Simulation summary

compound; space group; case; method; remark; result; experiment
MnLi2N2; #164; neutral manganese-site vacancy, cell size N_atoms = 45; PBE0; doubtful; theoretical max. energy gap near E_F 1.063 eV; -
MoSSe; #164; antimony on the selenium site, substitution level 1/8; PBE+D3(BJ); -; "theoretical max. energy gap near E_F 0.391 eV; theoretical E_gap (HOMO-LUMO) 0.000 eV"; MoSSe (P3m1): band gap 1.96 eV (film, 1 layer, 13 K, scanning tunnelling spectroscopy)
Li2Rb2SeS; #11; neutral sulfur-site vacancy, cell size N_atoms = 24; HSE06@PBE; -; "theoretical max. energy gap near E_F 2.267 eV; theoretical E_gap (HOMO-LUMO) 1.325 eV"; -
Ga5Al3N8; P3m1; neutral Al-on-Ga antisite (site 5 of 5), 48-atom cell; HSE06@PBE; -; "theoretical max. energy gap near E_F 3.829 eV; theoretical E_gap (HOMO-LUMO) 3.829 eV"; -
PbGe3O8; #71; -; PBE+D3(BJ); -; "theoretical max. energy gap near E_F 0.275 eV; theoretical E_gap (HOMO-LUMO) 0.275 eV"; -
Mg4SeTe3; #115; arsenic on the selenium site, substitution level 1/4; DFT-LDA; -; "theoretical max. energy gap near E_F 1.611 eV; theoretical E_gap (HOMO-LUMO) 0.182 eV"; -
AlGa2InAs4; #6; neutral gallium-on-aluminum antisite defect, cell size N_atoms = 32; HSE; doubtful; theoretical max. energy gap near E_F 0.797 eV; -
Al2Se3; Cc; -; r2SCAN+rVV10; -; "theoretical max. energy gap near E_F 2.518 eV; theoretical E_gap (HOMO-LUMO) 2.518 eV"; band gap 3.1 eV (α, monoclinic)
beta′-MoO3; #14; -; DFT-LDA; -; "theoretical max. energy gap near E_F 1.564 eV; theoretical E_gap (HOMO-LUMO) 1.564 eV"; MoO3 (orthorhombic layer structure, Pbnm, Pnma): band gap 3.05 eV (298 K)
Na5Cl4Br; C2/m; K substituting for Na (site 3 of 3), 1 in 15; r²SCAN; -; "theoretical max. energy gap near E_F 5.026 eV; theoretical E_gap (HOMO-LUMO) 5.026 eV"; -
K4Ta2Sb2O11N; Pm; far pair; r²SCAN; -; "theoretical max. energy gap near E_F 1.485 eV; theoretical E_gap (HOMO-LUMO) 0.739 eV"; -
cubic TiSrO3; -; niobium on the titanium site, substitution level 1/8; HSE; doubtful: the k-mesh, or the interpolation on it, may be too coarse; "theoretical max. energy gap near E_F 3.074 eV; net magnetic moment of the simulation cell (spin only) 0.500 μ_B; largest single-site spin moment (m_max) 0.167 μ_B"; undoped TiSrO3 (cubic perovskite, Pm-3m): band gap 3.3 eV (indirect, approximate)
Zn3Cd2S4Se; #8; neutral zinc-on-cadmium antisite defect (next to 3 S and 1 Se), cell size N_atoms = 30; r²SCAN; -; "theoretical max. energy gap near E_F 1.152 eV; theoretical E_gap (HOMO-LUMO) 1.152 eV"; -
Si3GeO8; #65; gallium on the silicon site (site 2 of 2), substitution level 1/6; DFT-LDA; -; "theoretical max. energy gap near E_F 3.747 eV; theoretical E_gap (HOMO-LUMO) 0.000 eV"; -
In2GaAlO6; P-6m2; -; HSE06@PBE; -; "theoretical max. energy gap near E_F 3.187 eV; theoretical E_gap (HOMO-LUMO) 3.187 eV"; -
ZrTiS4; #156; neutral sulfur-site vacancy (site 3 of 4), cell size N_atoms = 24; HSE03; doubtful: the step to a band edge, which was taken from another method's bands, may not hold here; "theoretical max. energy gap near E_F 0.269 eV; theoretical E_gap (HOMO-LUMO) 0.127 eV"; -